First-principles data

With vdW-DF-cx, we obtain for perovskite KZnF₃ in No. 221 a bulk modulus of 76 GPa. In experiments on KZnF3 (Pm-3m), the bulk modulus is 80 GPa (adiabatic).
With r2SCAN+D3, we obtain for hexagonal PtPb a volume of 22 Å³ per atom. When it is measured, the volume is 21.49 Å³/atom (diffraction).